{"formula": "TaRuAu", "sg": "I4mm", "case": "Ga at the Au position (Ga_{Au}), 1/9 substitution", "xc": "DFT-HSE06", "energy of substitution [eV]": -0.31}
{"formula": "KLiMgO2", "sg": "C2/m", "xc": "DFT-HSE06", "E_f [eV per atom]": -1.98}
{"formula": "β-RuP4", "sg": "P-1", "xc": "B3LYP", "absorption edge at α = 10 μm⁻¹ [eV]": 2.916, "reflectance R at λ = 589 nm [%]": 34.90, "real part of the complex refractive index at 589 nm": 3.887, "extinction coefficient k at 589 nm": 0.000, "real part of the complex refractive index at 193 nm": 2.825, "extinction coefficient k at 193 nm": 3.073}
{"formula": "RbScHgBr₆", "sg": "P312", "xc": "r2SCAN+D3(BJ)", "atomic volume [A^3/atom]": 35.5}
{"formula": "ZnIn₂VO₆", "sg": "P1", "case": "N at the O position (N_{O}) (site 3 of 6), 1/18 substitution", "xc": "DFT-PBEsol", "energy of substitution [eV]": 2.73}
{"formula": "(010)-oriented GdO₂ surface", "sg": "C2/m", "case": "slab thickness = 5.8 Å", "xc": "HISS", "net magnetization [μ_B/atom]": 2.33}
{"formula": "ordered Ta₁.₅Nb₁.₅WC₂", "sg": "P3m1", "case": "Zr at the Ta position (Zr_{Ta}) (site 2 of 3), 1/12 substitution", "xc": "MACE-MPA-0 (machine-learned potential)", "energy of substitution [eV]": -0.10}
{"formula": "Co₅NiGa₆", "case": "(010)-oriented slab, ~12 Å thick ({110} of the parent cubic lattice), outermost Co replaced by Ru", "xc": "DFT-HSE06", "calculated band gap Eg [eV]": 0.00}
{"formula": "(100)-oriented Ta₂Pd surface", "sg": "P4/nmm", "case": "slab thickness = 8.2 Å", "xc": "rVV10", "work function [eV]": 4.29}
{"formula": "Ag₃Cu", "sg": "P4/mmm", "xc": "EAM (force field)", "atomic volume [A^3/atom]": 15.7}
{"formula": "ordered Mg₀.₄Cd₀.₆S₀.₂Se₀.₈", "sg": "Cm", "xc": "DFT-HSE06", "calculated band gap Eg [eV]": 2.05}
{"formula": "Ti6MnP2", "sg": "P31m", "case": "W substituting for Ti (12-fold site), 1 in 18", "xc": "r2SCAN-L", "remark": "doubtful: it includes the strain energy of another functional's geometry", "energy of substitution [eV]": 0.42}
{"formula": "CaRuGa₂", "sg": "R3̄m", "case": "Ag at the Ru position (Ag_{Ru}), 1/8 substitution", "xc": "DFT-r2SCAN", "cell parameter a [Å]": 4.231, "c-axis lattice parameter [Å]": 15.69, "mean dopant-site bond length (CN = 6) [Å]": 2.621, "relative change in volume per atom [%]": 1.082}
{"formula": "wurtzite-derived MgGeN₂", "xc": "vdW-DF-C09", "calculated widest DOS gap near the Fermi level EF [eV]": 2.887, "calculated ε(lowest unoccupied) − ε(highest occupied) [eV]": 2.887, "lab value": "MgGeN2 (Pna21): band gap = 4.28 eV (film, optical transmittance)"}
{"formula": "D024 TiPd3", "sg": "P63/mmc", "case": "Mn substituting for Pd (site 2 of 2), 1 in 36", "xc": "DFT-PBEsol", "energy of substitution [eV]": 1.25}
{"formula": "infinite-layer SrCuO₂", "sg": "P4/mmm", "case": "Ba at the Sr position (Ba_{Sr}), 1/8 substitution", "xc": "r2SCAN+SOC", "energy of substitution [eV]": 0.71}